Simulation summary

Formula & Symmetry & System & Functional & Volume [Å³/atom] & expt. \\
\hline
B2 PdIn & - & +3% biaxial strain parallel to (111) & HSE06 & 18.2 & - \\
Cr3Ge & Fm-3m, #225 & - & PBEsol & 11.9 & - \\
Mo2Co3Si4 & Imm2, #44 & - & r²SCAN & 13.5 & - \\
Hf2Nb2WC5 & R3m, #160 & at 3 GPa & MACE-MPA-0 (machine-learned potential) & 11.5 & - \\
dicobalt phosphide & Fm-3m, #225 & - & LDA & 10.8 & Co2P (Pnma): volume 10.92 Å³/atom (diffraction) \\
HfZrTi6Mn4 & I4/mmm, #139 & at 20 GPa & PBEsol & 13.3 & - \\
Zr3W2 & I4/mmm, #139 & under uniaxial strain of -0.8% in the [001] direction & MACE-MPA-0 (machine-learned potential) & 19.9 & - \\
C8H10N2 & P21/c, #14 & - & r2SCAN+rVV10 & 8.3 & volume 9.35 Å³/atom (295 K, diffraction) \\
YInCO & P63mc & - & AM05 & 15.4 & - \\
MgZnO2 & R-3m, #166 & - & rigid-ion Morse (force field) & 9.3 & - \\
C2Cl3N & Cmc21, #36 & at 3 GPa & r2SCAN+D3(BJ) & 17.2 & - \\
sodium octafluorotantalate & C2/c, #15 & at 4 GPa & PET-OMat-S+D3(BJ) (machine-learned potential) & 11.6 & Na3TaF8 (C2/c) at ambient pressure: volume 12.42 Å³/atom (diffraction) \\